PBE gives CaSn2Sb2 (space group P-3m1) (remark: without LO-TO splitting) a highest phonon wavenumber at q = 0 (without LO–TO splitting) of 115 cm^-1. In experiments on Mg (P63/mmc), the highest zone-centre phonon is 241 cm⁻¹ (hcp, 290 K, Γ3+ mode, from force-constant fit to measured phonon data). PBEsol gives hcp Mg (space group P63/mmc) (remark: without LO-TO splitting) a highest phonon wavenumber at q = 0 (without LO–TO splitting) of 259 cm^-1. Experiment gives PtS2 (P-3m1) a highest zone-centre phonon of 343 cm⁻¹ (film, Raman). LDA gives PtS₂ (space group P3̄m1) (uniaxial strain ε = +3% along [11̄00]) (remark: without LO-TO splitting) a highest phonon wavenumber at q = 0 (without LO–TO splitting) of 336 cm^-1. PET-OMat-S (machine-learned potential) predicts that Cu₂Al₃ (space group P3̄m1) (-1.6% (0001) biaxial strain) (remark: without LO-TO splitting) has a highest phonon wavenumber at q = 0 (without LO–TO splitting) of 344 cm^-1. LDA gives a two-dimensional structure of Cd₂ZnCl₆ (remark: without LO-TO splitting) a highest phonon wavenumber at q = 0 (without LO–TO splitting) of 256 cm^-1. MEAM (force field) gives hcp Li (space group P63/mmc) (+5.4% shear strain between [11-20] and [1-100]) (remark: without LO-TO splitting) a highest phonon wavenumber at q = 0 (without LO–TO splitting) of 252 cm^-1. In the lab, unstrained CdCr2S4 (cubic spinel, Fd-3m) shows a highest zone-centre phonon of 396 cm⁻¹ (single crystal, Raman scattering). PET-OMat-S (machine-learned potential) gives spinel CdCr₂S₄ (+0.5% (001) biaxial strain) (remark: without LO-TO splitting) a highest phonon wavenumber at q = 0 (without LO–TO splitting) of 369 cm^-1. Experiment gives unstrained Y2O3 (Ia-3) a highest zone-centre phonon of 592 cm⁻¹ (powder, Raman). PBEsol gives A-type Y₂O₃ (space group P3̄m1) (+2% (112̄0) biaxial strain) (remark: without LO-TO splitting) a highest phonon wavenumber at q = 0 (without LO–TO splitting) of 500 cm^-1.